mBEEF gives ZnHgSn2As4 (space group I-4) an atomic volume of 27 Å^3/atom.
LDA gives tetragonal Ti$_{3}$ZnAlIn (space group I4/mmm, No. 139) an atomic volume of 16 Å^3/atom.
HSE06+D3 gives rhombohedral Br (bromine) (space group R-3m, No. 166) an atomic volume of 40 Å^3/atom. Experimentally, Br (Cmce) has a volume of 33.99 Å³/atom (250 K, diffraction).
GFN1-xTB (tight binding) predicts that 2H-germanium (+1.5% uniaxial strain along [1-100]) has an atomic volume of 25 Å^3/atom. In experiments on unstrained Ge (Fd-3m), the volume is 22.64 Å³/atom (298 K, diffraction).
PET-OMAD-S (machine-learned potential) predicts that trigonal CSi$_{3}$ (space group P-3m1, No. 164) has an atomic volume of 15 Å^3/atom.
optB86b-vdW predicts that tetragonal LaPtNAs (space group P4/nmm, No. 129) has an atomic volume of 18 Å^3/atom.
PBEsol gives orthorhombic Mn$_{3}$FeNi$_{2}$Al$_{6}$ (space group Cmmm, No. 65) an atomic volume of 12 Å^3/atom.
PBEsol predicts that TiSiO4 (space group P63mc) has an atomic volume of 21 Å^3/atom.
rVV10 predicts that rhombohedral GeBiTe$_{3}$ (space group R-3, No. 148) (+1.5% uniaxial strain along [1-100]) has an atomic volume of 35 Å^3/atom.
PBEsol predicts that AgCd2AlSe4 (space group I-42m) has an atomic volume of 26 Å^3/atom.
LDA predicts that hexagonal Sc$_{2}$PBi (space group P6$_{3}$/mmc, No. 194) has an atomic volume of 21 Å^3/atom.
r²SCAN-L predicts that In3SbSe2 (space group I4/mmm) (+0.8% uniaxial strain along [110]) has an atomic volume of 27 Å^3/atom.
HSEsol predicts that tetragonal FeCo$_{4}$Ge$_{3}$ (space group P4/mmm, No. 123) has an atomic volume of 12 Å^3/atom.
HSEsol predicts that ScSb (space group P63/mmc) (at 2 GPa) has an atomic volume of 24 Å^3/atom. Measurements on ScSb (Fm-3m) at ambient pressure find a volume of 25.05 Å³/atom (diffraction).
rVV10 gives GeBi2SeTe3 (space group R3m) (+1.2% biaxial strain in the (11-20) plane) an atomic volume of 33 Å^3/atom.
OFR2 gives tetragonal FeNi$_{2}$ZnN (space group P4/mmm, No. 123) an atomic volume of 10 Å^3/atom.
PBEsol gives orthorhombic GaAlN$_{2}$ (space group Pmmn, No. 59) (at 4 GPa) an atomic volume of 9 Å^3/atom.
PBEsol predicts that tetragonal CuZn$_{2}$AlTe$_{4}$ (space group I-42m, No. 121) has an atomic volume of 27 Å^3/atom.
EAM (force field) predicts that C11b Zr$_{2}$Pd has an atomic volume of 21 Å^3/atom. Measurements on it find a volume of 19.87 Å³/atom (diffraction).
GFN1-xTB (tight binding) predicts that trigonal InAl$_{2}$P$_{3}$ (space group P3m1, No. 156) (+0.5% biaxial strain in the (0001) plane) has an atomic volume of 23 Å^3/atom.
MS0 gives rhombohedral Ga$_{5}$P$_{4}$As (space group R3m, No. 160) an atomic volume of 21 Å^3/atom.
PBEsol gives trigonal Ce$_{2}$O$_{2}$Te (cerium oxytelluride) (space group P-3m1, No. 164) an atomic volume of 20 Å^3/atom. Experiment gives Ce2O2Te (I4/mmm) a volume of 21.57 Å³/atom (diffraction).
HSE06 predicts that tetragonal SrCu$_{2}$Te$_{2}$ (space group I4/mmm, No. 139) (-1.2% uniaxial strain along [100]) has an atomic volume of 25 Å^3/atom.
r²SCAN+rVV10 gives triclinic InFeCl$_{6}$ (space group P-1, No. 2) an atomic volume of 22 Å^3/atom.